We ran hybrid DFT (HSE06) on a (11-20) slab of Pb2SSe (space group R-3m, No. 166) (8.5 Å thick) and found that its computed band-gap energy is 1.8 eV. As measured, bulk PbS0.5Se0.5 (alloy, Fm-3m) has a band gap of 0.33 eV (300 K). When body-centered tetragonal zinc oxide is calculated with HSE06@PBE, the computed band-gap energy is 2.5 eV. In experiments on ZnO (P63mc), the band gap is 3.37 eV (300 K). When AuNi (space group R-3m, No. 166) is calculated with DFT (PBEsol), the density of states within about 0.2 eV of the Fermi energy is 1.299 states/eV per atom, the average Fermi velocity is 2.897 10⁵ m/s, the electron spin polarization in an energy window around EF is -68.85 % and the maximum local spin moment is 0.483 μ_B. When a (100) slab of Si2TiZr (space group P2_1/m, No. 11) (15.4 Å thick) is calculated with DFT (r2SCAN), the vacuum work function is 3.5 eV. When the (001) surface of ZnWO4 (space group P2/c) (7.4 Å film) is calculated with PET-OMAD-S (machine-learned potential), the surface energy σ is 1.2 J m⁻². When MnS2 (space group Pa-3) is calculated with DFT (PBE), the lattice parameter a is 5.527 angstrom, the calculated density is 4.683 g/cm^3, the average nearest-neighbor distance is 2.285 angstrom and the shortest nearest-neighbor distance is 2.276 angstrom. In experiments on MnS2 (hauerite, Pa-3), the density is 3.46 g/cm³ (specific gravity). We ran hybrid DFT (HSE06) on Ge substituting for Sn in Cu3Sn4O12 (space group Im-3) (25% Ge) and found that its total spin magnetic moment of the cell is 1 μ_B and its maximum local spin moment is 0.355 μ_B. When a (010) slab of O2RhS2W (space group Cmmm, No. 65) (4.0 Å thick) is calculated with DFT (PBEsol), the density of states within about 0.2 eV of the Fermi energy is 1.475 states/eV per atom. We ran MACE-MPA-0 (machine-learned potential) on Bi_Si (site 1 of 4) in Hf2Si4TiZr (space group Pm, No. 6) (substitution level 1/16) and found that its substitution energy E_sub is 3.1 eV. We ran PBE+D3 on BiCGaS (space group R3m, No. 160) and found that its computed minimum direct band gap is 1.560 eV. We ran optB88-vdW on a (11-20) slab of AlAsInSb (space group R3m, No. 160) (6.5 Å thick) and found that its CBM depth below vacuum is 4.9 eV. When a (111) slab of CuTa3 (space group Pm-3m, No. 221) (4.6 Å thick) is calculated with DFT (r2SCAN), the density of states within about 0.2 eV of the Fermi energy is 1.300 states/eV per atom.